Calculated properties

With SCAN+rVV10, we obtain for cubic GaCo2Hf (Pm-3m, cubic) (remark: doubtful: it includes the strain energy of another functional's geometry) a ΔE relative to the Fm-3m configuration of 110.4 meV atom⁻¹.
With DFT (PBEsol), we obtain for cubic CoTiP (F-43m, cubic) a static relative permittivity of 28.1.
With HSE12, we obtain for C6F4I2 (P21/c) a calculated band-gap energy of 4.40 eV.
With r2SCAN meta-GGA, we obtain for monoclinic TiZrGeSi3 (C2, monoclinic) (+1.2% strain applied along the [001] axis) an atomic volume of 15.9 A^3/atom.
Calculations on Mn6FeGaC2 (Fm-3m) with HSE06 hybrid DFT yield a magnetic moment of 2.20 Bohr magnetons per atom.
Calculations on monoclinic Pt2IrSi4 (C2/m, monoclinic) with SOGGA yield a DOS within ~0.2 eV of E_F of 0.248 states/eV per atom.
With rVV10, we obtain for C2H8FN4O4P (Cc) (-0.8% uniaxial strain along [001]) (remark: doubtful) an electron effective mass m* of 3.36 mₑ.
With LAK, we obtain for Na2InGaS4 (Amm2) an enthalpy of formation of -1.16 eV atom⁻¹.
With DFT (PBEsol), we obtain for hexagonal Ni3ZrGe2 (P63/mmc, hexagonal) a DOS within ~0.4 eV of E_F of 0.638 states/eV per atom.
Calculations on tetragonal Ga2In2PSb3 (P4mm, tetragonal) with DFT (PBEsol) yield an enthalpy of formation of 0.10 eV atom⁻¹.
Calculations on monoclinic C6H4Br2O2Se (Pc, monoclinic) (at 0.5 gigapascals) with DD-r²SCANH yield a calculated E_g^dir of 5.330 eV.
With PBEsol+D3, we obtain for monoclinic B2Br3I3 (Pm, monoclinic) (at 2 gigapascals) a calculated band-gap energy of 2.57 eV.
With mBEEF, we obtain for NpNi2Si2 (I4/mmm) (+0.75% biaxial strain in the (110) plane) a magnetic moment of 0.02 Bohr magnetons per atom.
With r2SCAN meta-GGA, we obtain for Hf2FeIn (P4/mmm) a compression modulus of 126 GPa.
Calculations on tetragonal AlPt2Cr (P4/mmm, tetragonal) (with the lattice vectors of CrPt2Ga) with HSE06 hybrid DFT yield a calculated band-gap energy of 0.00 eV.
With DFT (PBEsol), we obtain for cubic Mo3ReO12 (Im-3m, cubic) an atomic volume of 13.5 A^3/atom.
With r2SCAN meta-GGA, we obtain for tetragonal Al2W2Ti (P4/mbm, tetragonal) a compression modulus of 193 GPa.
Calculations on CsOsBr6 (R-3m) with HSE06 hybrid DFT yield an enthalpy of formation of -0.74 eV atom⁻¹.
In the lab, unstrained Mn4Si7 (P-4c2) shows a volume of 12.12 Å³/atom (diffraction). Calculations on higher manganese silicide Mn4Si7 (-0.8% strain applied along the [001] axis) with DFT (PBEsol) yield an atomic volume of 11.5 A^3/atom.
With mBEEF, we obtain for tetragonal AgGdOSe (P4/nmm, tetragonal) (+4.5% (001) biaxial strain) an atomic volume of 19.5 A^3/atom.
With DFT-LDA, we obtain for tetragonal Y2AsBi (P4/mmm, tetragonal) an enthalpy of formation of -1.24 eV atom⁻¹.
In experiments on unstrained TaLuO4 (phase not stated), the density is 9.75 g/cm³. With HSE06 hybrid DFT, we obtain for fergusonite TaLuO4 (C2/c, monoclinic) (-1% (100) biaxial strain) a unit cell dimension a of 6.914 Å, a unit cell dimension b of 10.76 Å, a c lattice constant of 4.979 Å, a crystal density of 9.854 g/cc, an average distance from each atom to its closest neighbor of 1.954 Å and a shortest Ta nearest-neighbour distance of 1.859 Å.
With revTPSS, we obtain for trigonal FeAl3Ba2O8 (P3, trigonal) (remark: doubtful: it includes the strain energy of another functional's geometry) an enthalpy of formation of -2.72 eV atom⁻¹.
With CHGNet 0.3.0 (machine-learned potential), we obtain for La2NiZnO6 (R-3) an atomic volume of 11.9 A^3/atom.